DFT results

compound, space group, method, remark, result, measured
Ni2CuO4, #227, DFT (r2SCAN), -, largest atomic magnetic moment 0.82 Bohr magnetons; magnetisation μ0M 0.17 T; absolute value of the spin polarization at EF 100 %, -
CrRh4, I4/m, DFT (r2SCAN), -, largest atomic magnetic moment 2.74 Bohr magnetons; magnetisation μ0M 0.30 T; absolute value of the spin polarization at EF 32 %; min(E_non-FM) − EFM 7.4 meV per magnetic atom, -
Gd3RuO7, Cmc21, DFT (r2SCAN), the magnetic order is undecided, largest atomic magnetic moment 6.87 Bohr magnetons; magnetisation μ0M 0.56 T; min(E_non-FM) − EFM -12 meV per magnetic atom, -
SnTi4, #74, DFT (r2SCAN), -, largest atomic magnetic moment 1.11 Bohr magnetons; magnetisation μ0M 0.00 T; absolute value of the spin polarization at EF 0.00 %; min(E_non-FM) − EFM -15 meV per magnetic atom, -
CuBa2O2Se, #123, DFT (r2SCAN), -, largest atomic magnetic moment 0.47 Bohr magnetons; magnetisation μ0M 0.00 T; absolute value of the spin polarization at EF 0.00 %; min(E_non-FM) − EFM -47 meV per magnetic atom, -
Cr3BO6, #62, DFT (r2SCAN), the magnetic order is undecided, largest atomic magnetic moment 2.31 Bohr magnetons; magnetisation μ0M 0.00 T; min(E_non-FM) − EFM -36 meV per magnetic atom, -
VCr3MgS8, #160, hybrid DFT (HSE06), -, largest atomic magnetic moment 2.80 Bohr magnetons; magnetisation μ0M 0.43 T; min(E_non-FM) − EFM 10 meV per magnetic atom, -
colquiriite-type FeCaLiF6, -, r²SCANh, the magnetic order is undecided, largest atomic magnetic moment 4.10 Bohr magnetons; magnetisation μ0M 0.00 T; min(E_non-FM) − EFM 0.0 meV per magnetic atom, -
IrRuCa2O6, #14, hybrid DFT (HSE06), -, largest atomic magnetic moment 1.51 Bohr magnetons; magnetisation μ0M 0.31 T, -
WMnYRbO6, #4, DFT (r2SCAN), -, largest atomic magnetic moment 3.92 Bohr magnetons; magnetisation μ0M 0.00 T; min(E_non-FM) − EFM -10 meV per magnetic atom, -
LiCr2Mo3O12, P21/c, r²SCAN+U, -, largest atomic magnetic moment 2.47 Bohr magnetons; magnetisation μ0M 0.00 T; min(E_non-FM) − EFM -9 meV per magnetic atom, -
rock-salt ytterbium arsenide, -, DFT (r2SCAN), -, largest atomic magnetic moment 0.47 Bohr magnetons; magnetisation μ0M 0.00 T; absolute value of the spin polarization at EF 0.00 %; min(E_non-FM) − EFM -21 meV per magnetic atom, ordered moment = 0.85 μB (for Yb)